At the r2SCAN meta-GGA level, Ruddlesden–Popper Cr3O10Sr4 shows a computed band gap of 0.0 eV.
According to HSE06 hybrid DFT, tetragonal Ag2GeHgSe4 (space group I-42m, tetragonal) has a computed band gap of 0.5 eV.
At the HSE06 hybrid DFT level, Sn2SeS (space group Pmc21) shows a computed band gap of 0.9 eV.
At the HSE06 hybrid DFT level, monoclinic Ba2BiO6Ta shows a computed band gap of 3.5 eV. Experimentally, Ba2BiO6Ta (R-3) has a band gap of 3.2 eV (film, 40 nm, optical absorption).
According to GW (G0W0 from r²SCAN), tetragonal InRbTe2 (space group I4/mcm, tetragonal) has a computed band gap of 2.5 eV.
According to r2SCAN meta-GGA, Os2Al3 (space group I4/mmm) has a computed band gap of 0.0 eV.
At the HSE06 hybrid DFT level, orthorhombic AuK3Sn4 (space group Pmmn, orthorhombic) shows a computed band gap of 0.8 eV.
According to HSE06 hybrid DFT, Sr3Al2O6 (space group C2/m) has a computed band gap of 4.5 eV. In the lab, Sr3Al2O6 (Pa-3) shows a band gap of 6.3 eV.